DFT results

With GW (G₀W₀@PBE), we obtain for rock-salt BaS (Fm-3m) (-2.4% biaxial strain in the (110) plane) a theoretical VBM–CBM gap of 3.26 eV. In the lab, unstrained BaS (NaCl type, Fm-3m) shows a band gap of 3.81 eV (single crystal, 2 K, indirect, X conduction band to Gamma valence band). Calculations on rock-salt TaC (Fm-3m) (+2.4% uniaxial strain along [001]) with r2SCAN yield a density of electronic states g(E) within roughly 0.2 eV on either side of the Fermi level of 0.307 states/eV per atom, an average vF of 9.830 10⁵ m/s, a directionally averaged bare plasma frequency of 8.324 eV, a ħω_p,ab of 8.401 eV, a free-carrier plasma energy in the c direction of 8.167 eV and a mean ρ0 × λ over crystal directions of 7.112 10⁻¹⁶ Ω m². As measured, unstrained TaC (Fm-3m) has a plasma energy of 7.9 eV (fit to optical phase data). With LDA, we obtain for MgZnSe2 (P3m1) a lowest zone-centre optic mode frequency (negative when imaginary) of 51.08 cm-1. With TPSS, we obtain for zircon-type yttrium orthovanadate a theoretical VBM–CBM gap of 3.04 eV. As measured, YVO4 (I41/amd) has an optical gap of 4.0 eV (approximate absorption edge).